compound	symmetry	system	measured	functional	remark	result
K2PbSe2O8	R-3m	-	a = 5.706, c = 21.134 Å (298 K, powder X-ray diffraction)	HSE06 hybrid DFT	-	density ρ 4.652 g cm⁻³; average distance from each atom to its closest neighbor 1.869 Å; cell length a 5.762 Å; lattice constant c 21.28 Å; average distance from Se to its 4 nearest neighbors 1.640 Å
InGaZnO4	R3m	+1.5% uniaxial strain along [1-100]	unstrained InGaZnO4 (phase not stated): electronic permittivity = 3.6	r2SCAN meta-GGA	-	frequency of the lowest Γ-point optical mode (negative values denote imaginary frequencies) 89.89 1/cm; mean electronic dielectric constant ε∞ 4.094; mean long-wavelength refractive index 2.023
tetragonal Ta₂NbRh	#123	-	-	PET-OMat-S (machine-learned potential)	-	polycrystalline shear modulus in the Voigt-Reuss-Hill approximation 67.61 GPa; isotropic Young's modulus in the Voigt–Reuss–Hill (VRH) scheme 182.8 GPa; C11 296.5 GPa; C12 167.4 GPa; C13 160.4 GPa; C33 283.6 GPa
rhombohedral SnGe₂C	#160	+2% biaxial strain in the (0001) plane	-	r2SCAN meta-GGA	-	ε⊥ (normal to the (0001) plane) -0.596 %
hexagonal SnSTe	#186	-1% uniaxial strain along [1-100]	-	HSE06+D3(BJ)	without LO-TO splitting	ω_max(Γ) 302 1/cm
rhombohedral HfSeH₂	#160	-	-	PET-OMAD-S (machine-learned potential)	-	polycrystalline shear modulus in the Voigt-Reuss-Hill approximation 95.17 GPa; isotropic Young's modulus in the Voigt–Reuss–Hill (VRH) scheme 227.5 GPa; C11 269.8 GPa; C12 59.72 GPa; C13 45.70 GPa; C33 277.7 GPa
tetragonal LaRh₂Li₄	#139	-	-	MACE-MPA-0 (machine-learned potential)	-	formation energy -0.1 eV/atom
orthorhombic CsTlSnCl₅Br	#44	-	-	r2SCANh	-	calculated direct band gap 3.427 eV
trigonal Mg₃Cd₂ZnSe₆	#156	-	-	LMBJ	-	direction-averaged hole mass mh (harmonic mean) 0.653 m0
monoclinic Au₂Al	#12	-	-	DFT (PBEsol)	-	V/N 17 Å^3/atom
trigonal TiSi₃C₄	#156	+2.4% uniaxial strain along [1-100]	-	GFN1-xTB (tight binding)	-	V/N 11 Å^3/atom
TaGe2	P6222	+0.75% shear strain between [0001] and [1-100]	-	r2SCAN meta-GGA	-	electronic density of states near the Fermi level (within about 0.2 eV) 0.347 states/eV per atom; strain energy 0.311 meV per atom; shear stress 0.832 GPa
SrCaZr2O6	Imm2	-	-	DFT (PBEsol)	without LO-TO splitting	ω_max(Γ) 781 1/cm
hexagonal Hf₂ScN	#194	+2.4% uniaxial strain along [11-20]	-	PET-OMAD-S (machine-learned potential)	-	frequency of the lowest Γ-point optical mode (negative values denote imaginary frequencies) 35.55 1/cm
cubic AgCuSb	#216	-1.5% biaxial strain in the (001) plane	-	LDA+SOC	-	electronic density of states near the Fermi level (within about 0.2 eV) 0.345 states/eV per atom; ⟨vF⟩ 9.422 10⁵ m/s
tetragonal ScZrO	#129	-	-	r2SCAN meta-GGA	-	V/N 15 Å^3/atom